DFT results

| formula | space group | system | method | remark | result | experiment |
|---|---|---|---|---|---|---|
| CaPtAl | Pnma, #62 | b is the shortest and c the longest lattice vector | DFT-r2SCAN | - | lattice parameter along the a axis 7.168 Å; unit-cell edge length b 4.274 Å; unit-cell edge length c 7.799 Å | a = 7.158, b = 4.285, c = 7.754 Å (293 K, diffraction, on the paper's own axes) |
| Y3Ni4B4C3 | I4/mmm | - | DFT-r2SCAN | - | lattice parameter along the a axis 3.552 Å; unit-cell edge length c 25.441 Å | a = 3.558, c = 25.639 Å (diffraction) |
| AlN (wurtzite), Y content 16.7% of cation sites | - | (0001)-oriented film at -1% biaxial strain, single Al40Y8N48 special quasirandom structure | r2SCAN+rVV10 | not checked against measurements | unit-cell edge length a 3.192 Å; unit-cell edge c 5.116 Å | - |
| CaCu5-type SrCu5 | - | - | DFT-r2SCAN | - | lattice parameter along the a axis 5.2156 Å; unit-cell edge length c 3.9839 Å | a = 5.261, c = 4.058 Å (diffraction) |
| B-Gd co-doped wurtzite AlN with 16.7% B and 16.7% Gd on the cation sites | - | fully relaxed, single Al32B8Gd8N48 SQS | DFT-HSE06 | not checked against measurements | unit-cell edge length a 3.233 Å; unit-cell edge c 4.884 Å | - |
| sphalerite-type AlN with Ca and Ta occupying 25% and 12.5% of the cation sublattice, respectively | - | fully relaxed, single Al30Ca12Ta6N48 SQS | r2SCAN+rVV10 | not checked against measurements | unit-cell edge length a 4.622 Å | - |
| B2 osmium monosilicide | - | - | RPBE | - | lattice parameter along the a axis 2.9697 Å | a = 2.96 Å (B2) |
| zinc blende GaN with Er on 4.17% of the cation sites | - | stress-free, one quasi-random Ga46Er2N48 cell | DFT-r2SCAN | not checked against measurements | unit-cell edge length a 4.528 Å | - |
| perovskite SrTiO3:Y,Al (1 Y_Sr + 1 Al_Ti per 8 f.u.) | - | space group P1, single quasi-random configuration, relaxed stress-free cell, referred to pseudocubic axes a ≤ b ≤ c | r2SCAN+rVV10 | not checked against measurements | unit-cell edge length a 3.862 Å; cell parameter along the b axis 3.870 Å; cell parameter along the c axis 3.879 Å; volume per formula unit 57.98 Å³; mean angle subtended at a shared anion by adjacent octahedral cations 166.7 deg; maximum absolute deviation of the lattice angles α, β, γ from 90° 0.1 deg | - |
| L12 ScGa3 | Pm-3m, #221 | - | DFT-PBEsol | - | lattice parameter along the a axis 4.0476 Å | a = 4.095 Å (diffraction) |
| NaCl-type MgO–BeO superlattice with (111) orientation | - | 1 and 1 cation planes in turn, stress-free, space group R32, pseudocubic axes a ≤ b ≤ c | r2SCAN+rVV10 | not checked against measurements; the rock-salt cell is probably only metastable; the structure is a saddle, not a minimum | unit-cell edge length a 3.969 Å; cell parameter along the b axis 3.969 Å; cell parameter along the c axis 3.969 Å; volume per formula unit 15.62 Å³; maximum absolute deviation of the lattice angles α, β, γ from 90° 0.6 deg | - |
| Ni2Ga3 | P-3m1, #164 | - | DFT-r2SCAN | - | lattice parameter along the a axis 4.0196 Å; unit-cell edge length c 4.8519 Å | a = 4.054, c = 4.882 Å (β', trigonal or hexagonal) |
| vacancy-compensated Ti-doped GaN in the layered hexagonal phase, kept flat, with 18.8% Ti and 6.25% vacancies per cation site | - | fully relaxed, single Ga36Ti9N48 SQS | DFT (LDA) | not checked against measurements | unit-cell edge length a 3.315 Å; unit-cell edge c 4.507 Å | - |
| IrPdB | Fdd2, #43 | c < a < b setting | DFT-r2SCAN | - | lattice parameter along the a axis 8.793 Å; unit-cell edge length b 10.175 Å; unit-cell edge length c 6.645 Å | a = 8.771, b = 10.131, c = 6.621 Å (diffraction, on the paper's own axes) |
| rutile-phase TiO2 containing 1 Ca in place of Ti and 1 vacant O site per 16 formula units | - | lowest arrangement found, stress-free, space group Fmm2, the ideal rutile cell's axes a ≤ b | DFT-PBEsol | not checked against measurements; the rutile cell can't hold a distortion that may lower it | unit-cell edge length a 4.624 Å; cell parameter along the b axis 4.624 Å; cell parameter along the c axis 2.998 Å; volume per formula unit 32.03 Å³; maximum absolute deviation of the lattice angles α, β, γ from 90° 1.9 deg | - |
| Gd-doped layered hexagonal AlN (16.7% of cation sites, layers held flat) | - | -2% biaxial strain relative to the wurtzite phase's (0001) plane, one Al40Gd8N48 SQS cell | DFT (LDA) | not checked against measurements | unit-cell edge length a 3.144 Å; unit-cell edge c 4.969 Å | - |
| layered hexagonal (held flat) AlN with La on 8.33% of the cation sites | - | clamped to the wurtzite phase's (0001) plane at -2% biaxial strain, one quasi-random Al44La4N48 cell | DFT-PBEsol | not checked against measurements | unit-cell edge length a 3.123 Å; unit-cell edge c 5.250 Å | - |
| MoSi2 (molybdenum disilicide) | I4/mmm, #139 | - | DFT-r2SCAN | - | lattice parameter along the a axis 3.202 Å; unit-cell edge length c 7.819 Å | a = 3.2, c = 7.8 Å (tetragonal) |
| Ce-doped polar orthorhombic ZrO2 (Pca2₁) with Ce on 6.25% of cation sites | - | (111)-oriented film at 0% biaxial strain, single Zr30Ce2O64 special quasirandom structure | DFT-r2SCAN | not checked against measurements | unit-cell edge length a 5.302 Å; unit-cell edge b 5.102 Å; unit-cell edge c 5.128 Å | - |
| anatase TiO2 with 1 Y for Ti and 1 V for Ti in 8 formula units | - | lowest arrangement found, stress-free, space group Cm, the ideal anatase cell's axes a ≤ b | DFT-PBEsol | not checked against measurements; functionals give different space groups | unit-cell edge length a 3.688 Å; cell parameter along the b axis 3.823 Å; cell parameter along the c axis 10.252 Å; volume per formula unit 36.14 Å³ | - |
| random zinc-blende GaAs0.5Sb0.5 alloy | - | - | DFT-r2SCAN | - | unit-cell edge length a 5.900 Å; mean As-Ga bond distance 2.486 Å; mean Ga-Sb bond distance 2.629 Å | - |
| L10 PtHg | - | - | RPBE | - | lattice parameter along the a axis 3.055 Å; unit-cell edge length c 3.976 Å | a = 2.971, c = 3.825 Å (diffraction) |
| noncentrosymmetric orthorhombic Pca2₁ polymorph of ZrO2 | - | (011)-oriented film, 0% biaxial strain | DFT (LDA) | not checked against measurements | unit-cell edge length a 5.213 Å; unit-cell edge b 5.016 Å; unit-cell edge c 5.030 Å | - |
| CaTiO3 perovskite | - | (110) film at +2% biaxial strain, space group Pna21, pseudocubic axes a ≤ b | DFT (LDA) | not checked against measurements | unit-cell edge length a 3.766 Å; cell parameter along the b axis 3.766 Å; cell parameter along the c axis 3.842 Å; volume per formula unit 54.46 Å³; mean angle subtended at a shared anion by adjacent octahedral cations 153.1 deg; maximum absolute deviation of the lattice angles α, β, γ from 90° 2.3 deg | - |